Computed values

Compound, Space group, Case, Theory, Remark, E_f [eV/atom], experimental value
ReSSe, -, free-standing 2D crystal, PBE, -, -0.1, -
Ag3Al4Ti7, "P4mm, #99", -, PBE, -, -0.2, -
Ba2CaO9Ti3, "P-3m1, #164", -, MACE-MPA-0+D3(BJ) (machine-learned potential), -, -3.3, -
Co2HfNiSi4, "Pm, #6", -, PET-OMat-S (machine-learned potential), -, -0.4, -
RbSr2V3O10, P4/mmm, -, PBE+U, -, -2.7, -
SeTe2Zn3, "Imm2, #44", -, PBE, -, -0.5, -
Ni3Sn2Sb2, Cm, -, MACE-MPA-0 (machine-learned potential), -, -0.2, -
AlB6N4As3, Cm, -, PET-MAD-S 1.6 (machine-learned potential), doubtful: it relaxed to a cell whose proportions differ from the given one's by over 8%, -0.3, -
Re2S5Se3SnTa, "P3m1, #156", -, PBE+D3(BJ), -, -0.4, -
Ga2TeSe, R3m, -, PET-OMAD-S+D3(BJ) (machine-learned potential), -, -0.4, -
NiAl, Amm2, started as Pm, r2SCAN, doubtful: it includes the strain energy of another functional's geometry, -0.5, "NiAl (Pm-3m): formation enthalpy = -120 kJ/mol, or -0.623 eV per atom (give or take 0.041, by oxide melt solution calorimetry)"
CsLi2Cl3, Cmcm, -, PBEsol, -, -1.9, -